Computed values

Compound  Space group  System  Functional  Remark  Result  measured
Ba<sub>6</sub>Se<sub>3</sub>TeS<sub>2</sub>  C2/m, No. 12  -1% biaxial strain in the (001) plane  v2-sregTM  -  computed band gap 1.92 eV  -
Au<sub>5</sub>IrCr<sub>2</sub>  I4/mmm, No. 139  -  rVV10  -  density of states within about 0.2 eV of the Fermi level 0.661 states/eV per atom; spin polarisation near the Fermi level 70.92 %; largest spin moment on one atom 3.541 μB  -
Pt<sub>5</sub>W  P-62m, No. 189  +3% uniaxial strain along [1-100]  DFT-HSE06  -  lowest optical phonon at the zone centre (negative if imaginary) 63.67 cm⁻¹  -
Na<sub>6</sub>OTe<sub>2</sub>  Fm-3m, No. 225  -  MACE-MPA-0 (machine-learned potential)  -  longitudinal speed of sound in a polycrystal 3.776 km/s; transverse speed of sound in a polycrystal 2.170 km/s; elastic Debye temperature 245.0 K  -
ZnPd<sub>2</sub>Cr  Fmmm, No. 69  -  DFT-r2SCAN  -  volume 14.4 Å³/atom  -
Heusler InPd<sub>2</sub>Hf  -  -  DFT-PBEsol  -  density of states within about 0.2 eV of the Fermi level 0.580 states/eV per atom; mean Fermi velocity 4.611 10⁵ m/s  -
Sr<sub>2</sub>BaO<sub>3</sub>  P-3m1, No. 164  -  TASK  -  electron effective mass 0.56 m_e  -
HgMnS<sub>2</sub>  P3m1, No. 156  -  SevenNet-0 (machine-learned potential)  -  bulk modulus 50 GPa  -
In<sub>2</sub>Y<sub>2</sub>Se<sub>5</sub>S  Cm, No. 8  -4.5% uniaxial strain along [001]  vdW-DF-cx  -  computed band gap 0.34 eV  -
2H beta-gallium monoselenide  -  at 1 GPa  r²SCAN+D3(BJ)  -  change in volume -2.876 %  -
InPdRuMg  F-43m, No. 216  -0.8% biaxial strain in the (111) plane  DFT-r2SCAN  without LO-TO splitting  highest zone-center phonon 285 cm-1  -
AlMn<sub>2</sub>Ge  I4mm, No. 107  +1% uniaxial strain along [110]  SevenNet-l3i5 (machine-learned potential)  -  volume 14.2 Å³/atom  -
Cd<sub>3</sub>GeN  Pm-3m, No. 221  -  DFT (LDA)  -  density of states within about 0.2 eV of the Fermi level 0.441 states/eV per atom  -
In<sub>4</sub>B<sub>2</sub>As<sub>3</sub>Sb<sub>3</sub>  P3m1, No. 156  -  optB88-vdW  doubtful  density of states within about 0.4 eV of the Fermi level 0.194 states/eV per atom  -
Pb<sub>4</sub>KCs<sub>3</sub>O<sub>6</sub>  R3, No. 146  -  DFT-PBEsol  -  electron effective mass 0.43 m_e  -
Rh<sub>2</sub>W  Cmcm, No. 63  -  DFT-r2SCAN  -  density of states within about 0.2 eV of the Fermi level 0.778 states/eV per atom; Drude plasma energy (mean over directions) 4.794 eV; resistivity times mean free path, ρλ (mean over directions) 9.485 10⁻¹⁶ Ω m²  -
Cu<sub>6</sub>Ni<sub>4</sub>ZrHf  Immm, No. 71  -  DFT-HSE06  -  formation energy -0.11 eV/atom  -
GeSi<sub>3</sub>  P-3m1, No. 164  -  DFT (LDA)  without LO-TO splitting  highest zone-center phonon 501 cm-1  Si0.75Ge0.25 (diamond-type random alloy, Fd-3m): highest zone-centre phonon = 502 cm⁻¹ (film, 300 K, Raman scattering)
Co2Al2Si  P-3m1  +2% uniaxial strain along [0001]  DFT-HSE06  -  volume 12.6 Å³/atom  -
AlInPAs  Pmm2, No. 25  -  evGW0@r²SCAN  -  computed band gap 1.74 eV  -
HfSiGe<sub>2</sub>O<sub>8</sub>  Cmm2, No. 35  -  DFT-r2SCAN  -  density 6.827 g/cm³; mean distance to the nearest neighbour 1.848 Å; lattice constant a 6.239 Å; lattice constant b 6.390 Å; lattice constant c 5.855 Å; mean distance from the Si site to its 6 nearest neighbours 1.816 Å  -
L10 FeNi  -  -1.5% uniaxial strain along [100]  DFT-r2SCAN  -  lattice constant c 3.555 Å; density 8.575 g/cm³; mean distance to the nearest neighbour 2.479 Å; shortest distance from Fe to its first shell of neighbours 2.479 Å; longest distance from Fe to its first shell of neighbours 2.517 Å  unstrained FeNi (tetrataenite, P4/mmm): density = 8.275 g/cm³ (calculated from cell); unstrained FeNi (tetrataenite, tetraauricupride type, P4/mmm): a = 2.533, c = 3.582 Å (primitive tetragonal cell, Z=1)
AlInWO6  P312  +2% biaxial strain in the (10-10) plane, other dimensions held  DFT-r2SCAN  -  energy relative to the unstrained cell 13.88 meV/atom; mean in-plane stress, positive in tension 10.13 GPa  -
Al<sub>2</sub>InBP<sub>4</sub>  R3m, No. 160  at 16 GPa  sX-LDA  -  computed band gap 0.00 eV  -
AgNb<sub>5</sub>  Cmmm, No. 65  +3% uniaxial strain along [100]  DFT-r2SCAN  -  computed band gap 0.00 eV  -
CaF2-type nickel disilicide  -  -  DFT-PBEsol  -  density of states within about 0.2 eV of the Fermi level 0.298 states/eV per atom; mean Fermi velocity 6.564 10⁵ m/s; Drude plasma energy (mean over directions) 5.486 eV; resistivity times mean free path, ρλ (mean over directions) 13.10 10⁻¹⁶ Ω m²  plasma energy = 4.6 eV
aluminium monoxycarbide (Al<sub>2</sub>CO)  I-42d, No. 122  -  PET-OMat-S (machine-learned potential)  -  volume 11.4 Å³/atom  -
Au<sub>2</sub>YGe<sub>2</sub>  I4/mmm, No. 139  -  WC  -  formation energy -0.52 eV/atom  -
GaInAsSb  P4mm, No. 99  +0.75% biaxial strain in the (001) plane  DFT-r2SCAN  -  strain normal to the (001) plane -0.435 %  -
GaPt<sub>2</sub>Mg<sub>4</sub>Si  P-6m2, No. 187  -  PET-OMAD-S (machine-learned potential)  -  formation energy -0.64 eV/atom  -
Al<sub>3</sub>Cu<sub>2</sub>Nb  P4/mmm, No. 123  on the lattice of NbPd2Al3  DFT-r2SCAN  -  resistivity times mean free path, ρλ (along c) 15.28 10⁻¹⁶ Ω m²  -
Co<sub>3</sub>RuZr<sub>2</sub>  R-3m, No. 166  -  DFT-HSE06  doubtful: the cells may be in different spin or electronic states, so their differences needn't come from the stated change; without LO-TO splitting  highest zone-center phonon 309 cm-1  -